Computed values

Crystal	Space group	Case	Method	Volume [Å3/atom]	experiment
ordered Sc0.375Al0.625N	No. 6	-	SevenNet-0 (machine-learned potential)	12.0	-
MoP	No. 129	-	PBEsol	13.5	MoP (P-6m2): volume = 14.35 Å³/atom (diffraction)
ZrCo2	No. 227	-	PBE	13.7	volume = 13.89 Å³/atom (diffraction)
WSTe	No. 160	-	PBE+D3(BJ)	20.6	-
spinel CoNi2S4	-	+1.2% biaxial strain in the (001) plane	PET-OMAD-S (machine-learned potential)	14.3	-
GaAlB2N4	No. 8	-1% biaxial strain in the (100) plane	r²SCAN	8.2	-
hexagonal BaZrSe3	No. 194	-	PBEsol	27.2	-
In2SbAs	P-4m2	-	r2SCAN+D3(BJ)	31.3	-
GeSi7	Pm	+1.2% uniaxial strain along [001]	PBEsol	20.6	-
RbScHf2O6	No. 38	-	r²SCAN	13.8	-
HoCoZn2P3	No. 38	-	PBE	17.9	-
ordered InP0.2As0.8	No. 82	-1% uniaxial strain along [100]	GFN1-xTB (tight binding)	27.7	-